PBEsol+SOC run on Au2Nb [P6/mmm, hexagonal] finished: resistivity ρ at 300 K = 14 μΩ-cm
r2SCAN run on ScS [P63/mmc] finished: resistivity ρ at 300 K = 47 μΩ-cm [measured: ScS (Fm-3m): resistivity 20 μΩ cm (300 K)]
r2SCAN run on Zr6CuBi2 [P-62m] finished: resistivity ρ at 300 K = 61 μΩ-cm
r2SCAN run on Sc5Bi4Se [I4/mmm] finished: resistivity ρ at 300 K = 59 μΩ-cm